DFT results

1. Zr2SnS2Se4 (space group P3m1), with the lattice vectors of Zr2TiS2Se4: HSE03 calculated smallest direct gap 1.209 eV
2. Mn2Ru5RhGa4 (space group Cm), +1% (010) biaxial strain: DFT-HSE06 (remark: not the ground state) calculated band gap 0.00 eV
3. Au3SO4F (space group P-43m): SevenNet-l3i5 (machine-learned potential) volume 15.2 Å³/atom
4. AuSnSb (space group P2_13), +2% (001) biaxial strain: DFT-r2SCAN volume 25.6 Å³/atom
5. Cu4Ga4SeSTe6 (space group Pm): DFT-PBEsol formation energy -0.14 eV/atom
6. CaZrSeO6 (space group P312): DFT-PBEsol shear modulus (Hill average) 48.02 GPa, Young's modulus (Hill average) 125.0 GPa, elastic constant C11 237.9 GPa, elastic constant C12 126.0 GPa, elastic constant C13 53.24 GPa
7. AuTaBr6 (space group R-3), at a pressure of 8 GPa: DFT-r2SCAN calculated band gap 0.88 eV
8. Al4Zr3C6 (space group R-3m): DFT-PBEsol formation energy -0.49 eV/atom
9. NbPdSi (space group Pnma): DFT (LDA) calculated band gap 0.00 eV
10. Sn2C (space group Fm-3m): DFT-HSE06 density of states within about 0.2 eV of the Fermi level 0.195 states/eV per atom, mean Fermi velocity 9.548 10⁵ m/s
11. AgAuGa2Se4 (space group I-4): DFT-r2SCAN volume 24.7 Å³/atom
12. ScAgCuAl (space group F-43m): DFT (LDA) calculated band gap 0.00 eV
13. RbNbI5Cl (space group P1): DFT-PBEsol (remark: doubtful) hole mass (harmonic mean over directions) 0.621 m_e
14. IrGa4Al (space group I4/mcm), -2.4% (001) biaxial strain: DFT-r2SCAN energy relative to the unstrained cell 10.14 meV/atom, mean in-plane stress, positive in tension -4.190 GPa
15. AgSbTe2 (space group Cmmm), on the lattice of AuSbTe2: DFT-HSE06 calculated band gap 0.00 eV; vs experiment: unstrained AgSbTe2 (alloy, Fm-3m): band gap = 0.3 eV (optical reflectance)
16. Li5MnPt6 (space group Immm): DFT-r2SCAN (remark: not the ground state) longitudinal speed of sound in a polycrystal 3.733 km/s, transverse speed of sound in a polycrystal 1.955 km/s, elastic Debye temperature 271.4 K
17. Rb2SnClBr5 (space group I4mm): r2SCAN0 onset of strong absorption (10 per μm) 4.758 eV, reflectance at 589 nm 7.784 %, refractive index at 589 nm 1.774, extinction coefficient at 589 nm 0.000, refractive index at 193 nm 1.977, extinction coefficient at 193 nm 0.031
18. GeSe2 (space group Fdd2): WC calculated band gap 1.48 eV; vs experiment: GeSe2 (amorphous): optical gap = 2.18 eV (298 K, Tauc gap)
19. Ag3TlZrS4 (space group P-43m): DFT-r2SCAN volume 27.4 Å³/atom
20. Cs2NiTeO6 (space group P-3m1), at a pressure of 4 GPa: DFT-r2SCAN volume 16.6 Å³/atom
21. PbSn2HgTe4 (space group Cmmm): DFT-r2SCAN volume 31.8 Å³/atom
22. C3H9Br2IS (space group C2/c): DFT-r2SCAN (remark: doubtful) mean electron effective mass 4.60 m_e
23. Ge2TiSiO8 (space group Pmmm): rigid-ion Morse (force field) volume 9.4 Å³/atom
24. MnWP2 (space group P6_3/mmc): HSE03 calculated band gap 0.00 eV
25. Ca3Sc2O7 (space group I4/mmm): DFT-PBEsol volume 13.4 Å³/atom
26. WMo5N3 (space group P3m1), +3% (0001) biaxial strain: DFT-HSE06 calculated band gap 0.00 eV
27. Cr6PdGa (space group Pm-3): DFT (LDA) (remark: doubtful: it includes the strain energy of another functional's geometry) formation energy 0.05 eV/atom
28. BaCoSe2O8 (space group R-3), ↑↑↓ spin order: DFT-HSE06 largest spin moment on one atom 2.729 μB, energy relative to the parallel start 1.398 meV per Co atom
29. PtAg3 (space group Pm-3m): DFT (LDA) formation energy 0.01 eV/atom
30. In6Al2Sb3As5 (space group R3m): DFT-r2SCAN volume 29.5 Å³/atom
31. Mn3FeCo4 (space group P4/mmm): DFT-PBEsol (remark: doubtful: a reported test of magnetic order or of stability may not show what is said of it) net magnetic moment 2.10 μB/atom
32. SrLa2Se2F4 (space group I4/mmm): SevenNet-0+D3(BJ) (machine-learned potential) elastic constant C44 28.61 GPa, Poisson's ratio (Hill average) 0.292, longitudinal speed of sound in a polycrystal 4.251 km/s, transverse speed of sound in a polycrystal 2.305 km/s, elastic Debye temperature 287.8 K